| formula | symmetry | case | lab value | theory | result |
|---|---|---|---|---|---|
| Cd1 O8 W2 Zn1 | P2, no. 3 | -1.5% biaxial strain in the (010) plane | - | PBEsol | maximum first-shell bond length around zinc 2.334 angstrom; ε⊥ (normal to the (010) plane) 1.894 % |
| iron | Fm-3m, no. 225 | - | volume = 11.58 Å³/atom (diffraction) | PW91 | volume 10.3 Å3/atom |